First-principles data

PBE gives InAl5P6 (space group P31m) (remark: without LO-TO splitting) a highest zone-center phonon of 435 cm-1. PBE+D3 gives SnSiO4 (space group Cmmm) (remark: without LO-TO splitting) a highest zone-center phonon of 803 cm-1. PBEsol predicts that B3P2As (space group I-4m2) (uniaxial strain ∥ [100]: -0.5%) (remark: without LO-TO splitting) has a highest zone-center phonon of 785 cm-1. revPBE predicts that SnSiS4 (space group F-43m) (remark: without LO-TO splitting) has a highest zone-center phonon of 404 cm-1. PET-MAD-S 1.6 (machine-learned potential) gives Ga3Al3N4P2 (space group Cm) (remark: without LO-TO splitting) a highest zone-center phonon of 732 cm-1. SevenNet-l3i5+D3(BJ) (machine-learned potential) gives YTaO4 (space group P-4m2) (remark: without LO-TO splitting) a highest zone-center phonon of 672 cm-1. Experimentally, YTaO4 (C2/c) has a highest zone-centre phonon of 825 cm⁻¹ (powder, Raman at room temperature). MACE-MPA-0 (machine-learned potential) gives PdNi3 (space group C2/m) (remark: without LO-TO splitting) a highest zone-center phonon of 245 cm-1. PBEsol predicts that β-MoGe2 (space group I4/mmm) (remark: without LO-TO splitting) has a highest zone-center phonon of 264 cm-1. PBEsol predicts that HgIn (space group R-3m) ((0001)-plane biaxial strain: +2.4%, cell clamped out of plane) (remark: without LO-TO splitting) has a highest zone-center phonon of 118 cm-1. r2SCAN+rVV10 gives PtS2 (space group P-3m1) (remark: doubtful: it relaxed to a cell whose proportions differ from the given one's by over 8%; without LO-TO splitting) a highest zone-center phonon of 344 cm-1. In the lab, PtS2 (P-3m1) shows a highest zone-centre phonon of 343 cm⁻¹ (film, Raman). PBEsol predicts that CaMg2Bi2 (space group P-3m1) (uniaxial strain ∥ [0001]: -1.5%) (remark: without LO-TO splitting) has a highest zone-center phonon of 235 cm-1. SevenNet-0 (machine-learned potential) predicts that KSrLaTeO6 (space group F-43m) (remark: without LO-TO splitting) has a highest zone-center phonon of 754 cm-1.